First-principles data

Task: estimate the PET-MAD-S 1.6 (machine-learned potential) result for AlInB2N4 (space group Cm).
Answer: volume 10.0 Å³/atom

Task: estimate the DFT (PBEsol) result for a neutral Se-on-S antisite in Zn2SSe (space group P-4m2) (under -0.8% of biaxial strain in the (001) plane, 32-atom cell, from the pure elements).
Answer: defect formation energy 0.31 eV

Task: estimate the DFT (PBE) result for a neutral vacancy on the Te sublattice (V_Te) (next to 3 Nb) in NbWTe4 (space group P-6m2) (supercell size: 24 atoms, reference: pure elements) (remark: doubtful: it includes the strain energy of another functional's geometry).
Answer: defect formation energy 1.75 eV

Task: estimate the DFT (r2SCAN) result for sillimanite (Al2SiO5).
Answer: lattice constant a 7.671 Å, lattice constant b 5.769 Å and lattice constant c 7.498 Å
Experimentally, it has a = 7.675, b = 5.775, c = 7.486 Å (diffraction, on the paper's own axes).

Task: estimate the DFT (PBE) result for an ultrathin sheet of WMo2S3Se3 (remark: doubtful).
Answer: electron affinity 4.05 eV

Q: What does MACE-MPA-0 (machine-learned potential) give for the (001) surface of Al4GeO8 (space group C2/m) (15.2 Å film)?
A: The surface energy is 1.26 J/m2.

Q: What does PET-OMat-S (machine-learned potential) give for Zr-site W (W_Zr) in HfZrTiN3 (space group P3m1) (1 in every 4 substituted)?
A: The substitution energy is 3.59 eV.

Q: What does DFT (PBEsol) give for a neutral In interstitial (In_i) in InAl2As3 (space group P3m1) (supercell size: 54 atoms)?
A: The largest shift of a host atom is 0.342 Å.

Q: What does mBJ give for O-site N (N_O) (4-fold site) in Sr2NiMoO6 (space group I4/m) (8.33% N-doped)?
A: The net spin moment of the cell is 3 μB and the largest spin moment on one atom is 1.759 μB.

Task: estimate the hybrid DFT (HSE06) result for Bi2Sb2S3Te3 (space group Cm).
Answer: computed smallest direct gap 0.392 eV

Task: estimate the hybrid DFT (HSE06) result for Pb3ZrHfTiO9 (space group Pm) (remark: doubtful: it includes the strain energy of another functional's geometry).
Answer: energy of mixing from Pb3ZrTi2O9 and Pb3ZrHf2O9 in the Pm structure 3.071 meV/atom

Task: estimate the HSEsol result for Al4PAs2Sb(11-20) (space group R3m) (slab thickness = 4.1 Å).
Answer: computed band gap 2.51 eV

Task: estimate the MACE-MPA-0 (machine-learned potential) result for a neutral Pb vacancy (site 1 of 4) in SnPb4S3Te2 (space group Cm) (30-atom cell, from the pure elements) (remark: doubtful: it includes the strain energy of another functional's geometry).
Answer: defect formation energy 1.08 eV

Task: estimate the PET-MAD-S 1.6 (machine-learned potential) result for face-centered cubic Au(111) (slab thickness = 7.1 Å).
Answer: surface energy 0.85 J/m2
When Au (fcc, Fm-3m) is measured, the mean surface energy is 1.4 J/m² (solid surface tension).

Task: estimate the AM05 result for an ultrathin sheet of GaBi2SbTe6 (remark: doubtful: the cell and its end members may not have kept one structure).
Answer: energy of mixing from Bi3SbTe6 and Ga3SbTe6 as such sheets 30.96 meV/atom

Q: What does DFT (PBEsol) give for the (110) surface of FeAl (space group Pm-3m) (6.2 Å film)?
A: The work function is 4.83 eV.

Task: estimate the DFT (PBE) result for O-site P (P_O) (next to 3 Cd and 1 Sn) in inverse spinel Cd2SnO4 (space group Imma) (1 in every 16 substituted).
Answer: substitution energy 4.26 eV

Task: estimate the DFT (PBEsol) result for LaY2(11-20) (space group P-6m2) (slab thickness = 5.4 Å).
Answer: mean distance to the nearest neighbour 3.406 Å, distance between the film's outermost nuclei 3.696 Å and shortest distance between two atoms 3.380 Å

Q: What does DFT (PBEsol) give for TaW2Mo(001) (space group C2/c) (slab thickness = 9.0 Å)?
A: The computed band gap is 0.00 eV.

Q: What does DFT (PBE) give for a neutral interstitial N atom (N_i) in RhAl2 (space group P4/mmm) (Al-rich case, periodic cell with 24 atoms)?
A: The defect formation energy is -0.94 eV.

Task: estimate the DFT (PBE) result for Sr2TiSnO6 (space group I4/m).
Answer: volume 12.9 Å³/atom

Q: What does MACE-MPA-0 (machine-learned potential) give for antifluorite K2PtCl6(111) (space group Fm-3m) (slab thickness = 11.5 Å)?
A: The surface energy is 0.06 J/m2.

Q: What does PBE+D3 give for InGaS3(010) (space group Cm) (slab thickness = 7.7 Å)?
A: The electron affinity is 4.43 eV.

Q: What does DFT (PBEsol) give for the (11-20) surface of BAlN2 (space group P3m1) (4.3 Å film)?
A: The mean distance to the nearest neighbour is 1.576 Å, the distance between the film's outermost nuclei is 3.074 Å and the shortest distance between two atoms is 1.430 Å.